Compound & Space group & Case & Method & Remark & Result & experimental value \\
\hline
Ga5AlN6 & Cm & +4.5% biaxial strain in the (100) plane & PET-MAD-S 1.6 (machine-learned potential) & - & total energy per atom referenced to zero strain 52.67 meV per atom; avg. in-plane stress (+ = tension) 15.90 GPa & - \\
Cr3Fe3Ge2 & P-6m2 & - & r²SCAN & - & total magnetic moment per atom 0.86 μB per atom & - \\
CLiNi$_3$ & Pm$\bar{3}$m & lattice fixed to that of MgCNi$_3$ & r2SCAN+rVV10 & - & DOS within ~0.2 eV of E$_F$ 0.607 states/eV per atom; spin polarization ratio near the Fermi energy 42.66 %; largest single-site spin moment (m$_{max}$) 0.293 μ_B & - \\
O$_8$Si$_2$TaY & I$\bar{4}$m2 & - & GGA-PBE & doubtful: it includes the strain energy of another functional's geometry & formation energy from the elements -3.06 eV atom⁻¹ & - \\
Si$_2$WZr & Pmmm & at a pressure of 9 GPa & LDA & - & cell volume per atom 14.7 Å³/atom & - \\
rhombohedral perovskite AlLaO$_3$ & - & (0001)-plane biaxial strain: +2% & GGA-PBEsol & - & cell parameter a 5.460 Å; lattice constant c 12.93 Å; mass per unit volume 6.386 g/cm³; average nearest-neighbor distance ⟨d$_{NN}$⟩ 2.037 Å; minimum first-shell coordination distance d$_{min}$ of Al 1.924 Å; longest center-to-vertex distance in the Al coordination polyhedron 1.924 Å & unstrained AlLaO3 (pseudocubic perovskite, R-3c): density 6.51 g/cm³ (single crystal, 298 K); unstrained AlLaO3 (pseudocubic, R-3c): a = 3.792 Å (298 K, pseudocubic cell) \\
TiO2 & P3121 & -0.5% uniaxial strain along [0001] & GGA-PBE & - & cell volume per atom 20.1 Å³/atom & unstrained TiO2 (P42/mnm): volume 10.39 Å³/atom (diffraction) \\
Hg5S3Se2 & R3m & - & GGA-PBEsol & - & cell parameter a 4.229 Å; lattice constant c 51.91 Å; mass per unit volume 7.787 g/cm³; average nearest-neighbor distance ⟨d$_{NN}$⟩ 2.578 Å; minimum first-shell coordination distance d$_{min}$ of Se 2.632 Å; longest center-to-vertex distance in the Se coordination polyhedron 2.661 Å & - \\
KNO$_3$ phase IV & Pnma & - & HSE06@PBE & - & computed minimum direct energy gap 4.982 eV & - \\
GaN$_3$ScY & Pmmm & lattice fixed to that of YScAlN$_3$ & GGA-PBE & - & average nearest-neighbor distance ⟨d$_{NN}$⟩ 2.216 Å; mean bond length between the Ga site and its 6 nearest neighbours 2.239 Å & - \\
FeSi & P2$_1$3 & lattice fixed to that of RuSi & optB86b-vdW & - & DOS within ~0.2 eV of E$_F$ 0.925 states/eV per atom; spin polarization ratio near the Fermi energy -68.44 %; largest single-site spin moment (m$_{max}$) 1.135 μ_B & - \\
Al$_2$InN$_6$Y$_3$ & P31m & - & LAK & - & cell volume per atom 15.3 Å³/atom & - \\
NaO$_2$Sc & I4$_1$/amd & - & r2SCAN0 & - & computed energy band gap 6.46 eV & - \\
Hg$_4$Pb$_2$S$_3$Te$_3$ & P3m1 & - & GGA-PBEsol & - & cell volume per atom 33.2 Å³/atom & - \\
Ga$_9$Ni$_2$Sr & P6/mmm & - & GGA-PBE & - & cell volume per atom 18.3 Å³/atom & - \\
C$_7$NbTa$_6$ & Immm & (010)-plane biaxial strain: +2% & r²SCAN & doubtful & total energy per atom referenced to zero strain 22.26 meV per atom & - \\